10H-SiC (space group P3m1), (10-10)-plane biaxial strain: -0.5% by TASK => calculated band gap 2.7 eV [measured: unstrained SiC (4H, P63mc): band gap = 3.26 eV (below 5 K)]
Hf3VP4 (space group P3m1), at the lattice parameters of Hf3TiP4 by PBEsol+SOC => calculated band gap 0.0 eV
Ni9GaGe2 (space group P-3m1) by LDA (remark: doubtful: it includes the strain energy of another functional's geometry) => E_mix (ref. Ni3Ge and Ni3Ga, both Pm-3m) -2.218 meV atom⁻¹
TlAlPAs (space group P-4m2) by PET-OMAD-S (machine-learned potential) => bulk modulus K 62 GPa
GeC (space group R-3m), (10-10)-plane biaxial strain: +3% by r2SCAN => unit-cell edge length a 3.236 Å, unit-cell edge length c 16.89 Å, density ρ 5.409 g/cm3, avg. NN distance r_NN 1.800 Å, shortest Ge nearest-neighbour distance 2.006 Å, maximum distance from Ge to its first-shell neighbors 2.036 Å
GaAl2B2As5 (space group R3m) by r2SCAN => electron band mass 0.13 m_0
Ra2LaMoO6 (space group Fm-3m), -0.5% biaxial strain in the (001) plane by r2SCAN => density ρ 7.968 g/cm3, avg. NN distance r_NN 2.224 Å, shortest O nearest-neighbour distance 1.961 Å, maximum distance from O to its first-shell neighbors 1.972 Å, lattice strain Δd/d_0 of the (001) planes 0.296 %
CaHfN2 (space group I41/amd) by HSE06 => calculated E_g^dir 1.078 eV
YGa3N4 (space group I-42m) by optB88-vdW => calculated E_g^dir 1.909 eV
SnGe2C (space group R3m) by v2-sregTM => electronic DOS in a window of about ±0.2 eV centered on the Fermi energy 0.056 states/eV per atom
ordered Cd0.5Zn0.5O (space group Pmc21) by SCAN+rVV10 => calculated E_g^dir 0.350 eV
CsCaBN2 (space group I-4m2) by EV93 => electron band mass 0.53 m_0
cubic perovskite RbZnF3 (space group Pm-3m) by DD-RSH-CAM => calculated band gap 10.3 eV
NiWO4 (space group P2/c), -1.5% biaxial strain in the (100) plane by HSE06 (remark: not the ground state) => unit-cell edge length a 4.686 Å, lattice constant b 5.587 Å, unit-cell edge length c 4.829 Å, density ρ 8.054 g/cm3, avg. NN distance r_NN 1.863 Å, shortest W nearest-neighbour distance 1.787 Å [measured: NiWO4 (P2/c): a = 4.599, b = 5.661, c = 4.907 Å (powder, on the paper's own axes)]
Sn4PbSeTe4 (space group R3m) by HSE06 (remark: doubtful) => reciprocal of the direction-averaged inverse hole effective mass 0.088 m_0
AuAlS2 (space group P63/mmc) by r2SCAN+D4 => reciprocal of the direction-averaged inverse hole effective mass 0.628 m_0